formula; space group; case; experimental value; functional; remark; result
Cs2AuMnBr6; I4/mmm; (100) surface, 3.9 Å film; -; r2SCAN+rVV10; -; largest local magnetic moment (spin contribution) 3.914 μB
rhombohedral Co₃PdNi₄; R3m, no. 160; point defect Au_Ni (site 3 of 4), x_Au = 6.25%; -; DFT-PBEsol; -; "density of states N(E) averaged over approximately EF ± 0.4 eV 1.238 states/eV per atom; spin polarization near the Fermi level -63.30 %; total magnetic moment per cell 30.64 μB; largest local magnetic moment (spin contribution) 1.825 μB"
monoclinic VSCl; C2/m, no. 12; freestanding sheet, thickness 1 layer; -; rVV10; -; magnetic moment per atom 0.2 μB per atom
tetragonal MnGaGe; P4/nmm, no. 129; -; -; PBEsol+DMFT; -; "long-time d-shell moment in the paramagnet (maximum over sites) 2.446 μB; largest instantaneous d-shell magnetic moment 2.925 μB"
Hg3Zn3SeTe5; Pm; Au substituting for Hg (site 3 of 3), 1 in 6; -; DFT-HSE06; doubtful: it includes the strain energy of another functional's geometry; substitution energy 0.9 eV
BaCa3Co2Na2N2; Fmmm; -; -; DFT-r2SCAN; -; mean Ca–neighbor distance (2 nearest neighbors) 2.647 angstrom
Ba3SiO5; I4/mcm; Ti substituting for Ba (8-fold site), 1 in 12; -; HISS; -; "calculated largest Eg near the Fermi energy 3.181 eV; calculated energy separation between the highest filled and lowest empty states 1.972 eV"
Ni; Fm-3m; W substituting for Ni, 1 in 27; -; DFT-PBEsol; -; "a 3.482 angstrom; average distance from the impurity site to the 12 nearest atoms 2.471 angstrom; relative change in volume per atom 1.559 %"
cubic Ca₆SiGeO₂; Fm-3m, no. 225; -; -; DFT-r2SCAN; -; "polycrystalline shear modulus in the Voigt-Reuss-Hill approximation 55.64 GPa; Young's modulus E in the Hill approximation 130.0 GPa; ν_VRH 0.168; aggregate compressional wave velocity VP 6.859 km/s; polycrystalline transverse sound velocity 4.333 km/s; Debye temperature from elastic wave velocities 515.2 K"
Ni2CuAl4; R-3m; (10-11) surface, 10.4 Å film; -; DFT (LDA); -; density of states N(E) averaged over approximately EF ± 0.2 eV 0.465 states/eV per atom
trigonal ordered Al₀.₅Ga₀.₅N; P3m1, no. 156; -; -; HSE06@PBE; -; calculated Eg (direct) 4.093 eV
GdPtP; P-6m2; (11-20) surface, 8.2 Å film; -; DFT-PBEsol; -; "density of states N(E) averaged over approximately EF ± 0.2 eV 0.396 states/eV per atom; spin polarization near the Fermi level 4.34 %; largest local magnetic moment (spin contribution) 6.952 μB"
In2Ga3PAs4; Imm2; -; -; HLE16; -; CBM effective mass 0.04 mₑ
hexagonal AgIn₃; P-6m2, no. 187; (11-20) surface, 4.8 Å thick layer; -; DFT-r2SCAN; -; γ_surf 0.5 J m⁻²
PdNiGeSi; Pmn21; (100) surface, 10.0 Å film; -; PET-OMat-S (machine-learned potential); -; γ_surf 1.2 J m⁻²
Zr6PdIn; Pm-3; Zn substituting for In, 1 in 4; -; DFT-PBEsol; -; substitution energy 0.6 eV
trigonal TaSn₄Se₁₀; P-3m1, no. 164; point defect As_Se (site 2 of 5), 1/30 substitution; -; optB88-vdW; doubtful: it includes the strain energy of another functional's geometry; substitution energy 1.4 eV
Sc2C; P-3m1; Co substituting for Sc, 1 in 18; -; DFT-PBEsol; -; substitution energy 1.3 eV
monoclinic Ga₇P₃As₃Sb; Cm, no. 8; point defect V_P× (site 3 of 3), supercell size: 42 atoms, reference: pure elements; -; MACE-MPA-0+D3(BJ) (machine-learned potential); -; formation energy 3.0 eV
tetragonal Pt₃CuAl₂; P4/mmm, no. 123; point defect V_Cu×, supercell size: 24 atoms; -; DFT-HSE06; -; density of states N(E) averaged over approximately EF ± 0.4 eV 0.235 states/eV per atom
orthorhombic Pd₅Te; Cmmm, no. 65; -; Pd5Te (phase not stated): band gap = 0 eV (a metal, no gap); DFT-HSE06; -; calculated energy band gap 0.0 eV
Bi4Sb2SeTe8; P3m1; neutral Sb interstitial, 45-atom cell; -; r2SCAN+D3(BJ); -; maximum host-atom displacement 0.468 angstrom
Sc6AsS5; C2/m; (010) surface, 16.5 Å film; -; r2SCAN+rVV10; -; E_vac − EF 2.9 eV
Y₂Ni₂Sn; -; (100)-oriented film, roughly 7 angstroms thick, using the ordered phase's crystallographic axes, outermost nickel atoms replaced by platinum; -; PBEsol+DMFT; -; "long-time d-shell moment in the paramagnet (maximum over sites) 0.042 μB; largest instantaneous d-shell magnetic moment 0.998 μB; QP mass enhancement 1.062"
tetragonal Ti₄NiZn; P4/mmm, no. 123; (110) surface, 8.4 Å thick layer; -; WC; -; "density of states N(E) averaged over approximately EF ± 0.2 eV 1.029 states/eV per atom; spin polarization near the Fermi level 7.27 %; largest local magnetic moment (spin contribution) 1.116 μB"
chalcopyrite silver aluminum sulfide; -; point defect Hf_Ag, 1/8 substitution; undoped AgAlS2 (I-42d): band gap = 3.13 eV (single crystal, room-temperature gap); DFT-HSE06; doubtful: the moment doesn't fit the electron count, so bands are partly filled on this k-mesh; "calculated largest Eg near the Fermi energy 2.294 eV; calculated energy separation between the highest filled and lowest empty states 0.000 eV; total magnetic moment per cell 2.75 μB; largest local magnetic moment (spin contribution) 0.991 μB"
monoclinic iridium diphosphide; P2₁/c, no. 14; point defect Sb_P (site 2 of 2), x_Sb = 6.25%; -; DFT-r2SCAN; -; "a 5.833 angstrom; unit-cell edge length b 5.862 angstrom; lattice constant c 5.923 angstrom; average distance from the impurity site to the 4 nearest atoms 2.512 angstrom; relative change in volume per atom 2.886 %"
hexagonal KHBr₂; P6₃/mmc, no. 194; (11-20) surface, 7.7 Å thick layer; -; DFT-r2SCAN; -; EA 1.3 eV
Pd2CuSn; P4/mmm; -; -; TM; -; density of states N(E) averaged over approximately EF ± 0.4 eV 0.396 states/eV per atom
orpiment (arsenic trisulfide); -; point defect Bi_As (site 2 of 2), 1/16 substitution; -; r2SCAN+D3(BJ); -; substitution energy -0.3 eV
Sr3In7Ga4; P-1; neutral Sr-on-In antisite (5-fold site), 28-atom cell, from the pure elements; -; MACE-MPA-0 (machine-learned potential); -; formation energy 0.2 eV
orthorhombic Ni₅Al₃; Cmmm, no. 65; point defect As_Al (next to 4 Al and 8 Ni), 1/12 substitution; -; DFT-HSE06; doubtful: it includes the strain energy of another functional's geometry; substitution energy 1.0 eV